Calculated properties

chalcopyrite CuBSe2 (space group I-42d), at 3 GPa; PBEsol; V/N: 16.2 Å^3/atom
rocksaline MgMoN2, +3% shear strain between [11-20] and [0001]; HSE06; mean distance to the closest neighbouring atom: 2.093 Å; d_min(Mo–first shell): 2.089 Å; longest center-to-vertex distance in the Mo coordination polyhedron: 2.115 Å
Cr2MoVN4 (space group P3m1), P3m1 order with 4% unlike pairs; HLE17; D(E) averaged from about 0.4 eV below to about 0.4 eV above EF: 0.610 states/eV per atom
Sr2FeZnO6 (space group Fm-3m); SOGGA; D(E) averaged from about 0.2 eV below to about 0.2 eV above EF: 0.448 states/eV per atom; spin polarisation of the electronic states near the Fermi level: -81.59 %; maximum local spin moment: 2.283 μ_B
NiRhF6 (space group P312); r²SCAN; E_f: -1.92 eV per atom
TaW2ReS8 (space group Cm); r2SCAN-L; D(E) averaged from about 0.4 eV below to about 0.4 eV above EF: 0.355 states/eV per atom
C5H11NO5 (space group Cc); HSE06+D3; longest center-to-vertex distance in the H coordination polyhedron: 1.092 Å
KBe4As3 (space group P4/mmm); r²SCAN; V/N: 17.4 Å^3/atom
CoPd (space group Pmma); PBEsol; V/N: 12.7 Å^3/atom
SrPbSn2O6 (space group P4/nbm); HSE06; relative energy E_rel (reference: I-42m ordering): 1.143 meV/atom
MgZn2Cl6 (space group C2/m); r²SCAN (remark: doubtful: it includes the strain energy of another functional's geometry); E_f: -1.61 eV per atom
MoFe2Pt3 (space group P4/mmm), -2.4% biaxial strain in the (001) plane; PBEsol+DMFT; maximum dynamically screened moment of a d shell in the paramagnetic state: 2.431 μ_B; max. instantaneous d moment: 2.714 μ_B
InBiS (space group C2/m); MS1; me*: 0.12 mₑ
CuAlTe2 (space group I-42d); PBEsol; hole eff. mass (directional harmonic avg.): 0.246 mₑ
Ti2FeIr2PdZn2 (space group P-4m2); TM (remark: doubtful: the cell isn't fully relaxed); D(E) averaged from about 0.2 eV below to about 0.2 eV above EF: 0.188 states/eV per atom
SrMg2Au2Al2 (space group R-3m); HISS; bulk modulus B0: 59 GPa
CuZnO2 (space group P3m1), +1% uniaxial strain along [1-100]; r2SCAN+rVV10; D(E) averaged from about 0.2 eV below to about 0.2 eV above EF: 0.677 states/eV per atom; average electron speed at the Fermi level: 2.180 10⁵ m/s
CoPd4 (space group I4/m), spins alternating (101) planes; PBEsol; D(E) averaged from about 0.4 eV below to about 0.4 eV above EF: 1.586 states/eV per atom; maximum local spin moment: 2.051 μ_B; total energy with respect to the ferromagnetically initialised solution: 167.6 meV per Co atom
pilsenite (Bi4Te3); HSE06; calculated band-gap energy: 0.00 eV
Mo2TiPtSe8 (space group P2/m), at 2 GPa; GFN1-xTB (tight binding) (remark: doubtful: it relaxed to a cell whose proportions differ from the given one's by over 8%); V/N: 19.4 Å^3/atom
Cs2MnFeC6N6 (space group Fm-3m); vdW-DF-cx; net spin moment: 0.31 μ_B/atom
Y2Se3 (space group Ia-3); MACE-MPA-0 (machine-learned potential); shear modulus (VRH average): 22.10 GPa; VRH Young's modulus: 57.65 GPa; stiffness matrix element C11: 75.94 GPa; stiffness matrix element C12: 35.72 GPa; stiffness matrix element C44: 23.53 GPa; νH: 0.304
post-perovskite Ga2O3; GW (G0W0 from r2SCAN); calculated minimum direct band gap: 3.430 eV; vs expt.: Ga2O3 (β, C2/m): smallest direct gap 4.9 eV (ARPES)
alpha-MoB2; HISS; V/N: 8.5 Å^3/atom; vs expt.: volume 8.27 Å³/atom (diffraction)